Calculated properties

Calculations on LaNi2AsN in Cmcm with SOGGA11 (remark: doubtful: the cell isn't fully relaxed) yield a DOS near EF (about ±0.4 eV) of 0.733 states/eV per atom.

With r²SCAN, we obtain for Sn2InMg9 in P4/mmm, tetragonal a mean atomic volume of 22.0 A^3/atom.

With PBEsol, we obtain for SnIn2S in I-42d, tetragonal ((001) biaxial strain, ε = +1.5%) (remark: without LO-TO splitting) a highest-frequency Γ mode without LO–TO splitting of 223 cm-1.

With HSE12s, we obtain for V3WS6Te2 in P3m1, trigonal a calculated band gap Eg of 0.00 eV.

With TM, we obtain for AgZn2AlS4 in I-42m a conduction-band effective mass of 0.21 m0.

With PBEsol, we obtain for AlMnO3 in R-3, rhombohedral (remark: not the ground state) a magnetic moment of 0.80 Bohr magnetons per atom.

With PBEsol, we obtain for AgPdTi2 in P4/mmm, tetragonal a lowest zone-center optical phonon frequency (negative if imaginary) of 91.46 cm-1.

Calculations on MgB2GeN4 in I-42m, tetragonal (4 GPa) with CHGNet 0.3.0 (machine-learned potential) yield a mean atomic volume of 8.4 A^3/atom.

Calculations on Al3Rh2Nb in P4/mmm, tetragonal (+2% (001) biaxial strain, out-of-plane dimension fixed) with PET-OMat-S (machine-learned potential) (remark: without LO-TO splitting) yield a highest-frequency Γ mode without LO–TO splitting of 350 cm-1.

Calculations on Al2GaIn3P6 in Pmm2, orthorhombic with mBEEF (remark: doubtful: it includes the strain energy of another functional's geometry) yield a heat of formation of -0.47 eV atom⁻¹.

With r²SCAN, we obtain for A15 Nb3Si in Pm-3n (+0.5% uniaxial strain along [110]) a calculated band gap Eg of 0.00 eV. As measured, unstrained Nb3Si (A15, Pm-3n) has a band gap of 0 eV (a metal, no gap).

With PET-OMAD-S (machine-learned potential), we obtain for BeRb2Cs2P2 in R-3m, rhombohedral a mean atomic volume of 37.0 A^3/atom.

With MACE-MPA-0 (machine-learned potential), we obtain for ZrCaO3 in R-3c, rhombohedral a heat of formation of -3.38 eV atom⁻¹. Experimentally, ZrCaO3 (Pnma) has a formation enthalpy of -1765.2 kJ/mol (298 K).

Calculations on AgAlSe2 in R-3m with HSE06 yield a calculated minimum direct band gap of 2.142 eV. Experiment gives AgAlSe2 (I-42d) a band gap of 2.55 eV.

With HISS, we obtain for AlHfC2 in P4/mmm, tetragonal (uniaxial strain ε = -1.2% along [001]) a lowest zone-center optical phonon frequency (negative if imaginary) of 196.4 cm-1.

With HSE06, we obtain for KSrBi in P4/nmm a mean atomic volume of 46.3 A^3/atom.